First-principles data

PBEsol run on InAl3PAs3 (Pmm2), at 2 GPa (remark: without LO-TO splitting) finished: ω_max(Γ) = 420 cm⁻¹
HSE06+D3 run on F (R-3m) (remark: without LO-TO splitting) finished: ω_max(Γ) = 1101 cm⁻¹
r2SCAN run on BiAsO4 (Pbcn) (remark: without LO-TO splitting) finished: ω_max(Γ) = 819 cm⁻¹
WC run on Ba2C2Te (C2/m) (remark: without LO-TO splitting) finished: ω_max(Γ) = 1822 cm⁻¹
BEEF-vdW run on PtAu (Pm-3m) (remark: without LO-TO splitting) finished: ω_max(Γ) = 141 cm⁻¹
EAM (force field) run on TiTa2W3 (P4/mmm) (remark: without LO-TO splitting) finished: ω_max(Γ) = 250 cm⁻¹
r2SCAN+D3(BJ) run on CaS2O6 (R3) (remark: without LO-TO splitting) finished: ω_max(Γ) = 1230 cm⁻¹
PET-OMat-S (machine-learned potential) run on Ti2Nb3N5 (P-6m2) (remark: without LO-TO splitting) finished: ω_max(Γ) = 642 cm⁻¹
PBEsol run on Rb2TeO3 (P321), +1.5% biaxial strain in the (0001) plane (remark: without LO-TO splitting) finished: ω_max(Γ) = 739 cm⁻¹
PBEsol run on BaLaRuO4 (I4mm) (remark: without LO-TO splitting) finished: ω_max(Γ) = 636 cm⁻¹
HSE06 run on Ca3As2P (P-62m), -0.75% uniaxial strain along [0001] (remark: without LO-TO splitting) finished: ω_max(Γ) = 413 cm⁻¹
SevenNet-0 (machine-learned potential) run on LiKMoO4 (I-4) (remark: without LO-TO splitting) finished: ω_max(Γ) = 856 cm⁻¹
PBEsol run on zinc blende GaAs, +4.5% shear strain between [001] and [110] (remark: without LO-TO splitting) finished: ω_max(Γ) = 268 cm⁻¹; vs experiment: unstrained GaAs (F-43m): highest zone-centre phonon 269 cm⁻¹ (far-infrared ellipsometry)
PET-OMAD-S (machine-learned potential) run on ScAlN2 (P4/nmm), at 3 GPa (remark: without LO-TO splitting) finished: ω_max(Γ) = 776 cm⁻¹
SevenNet-l3i5 (machine-learned potential) run on Co2FeAl (Fm-3m), -2.4% uniaxial strain along [001] (remark: without LO-TO splitting) finished: ω_max(Γ) = 281 cm⁻¹
PET-OMAD-S (machine-learned potential) run on MgTaGe (P4/nmm) (remark: without LO-TO splitting) finished: ω_max(Γ) = 272 cm⁻¹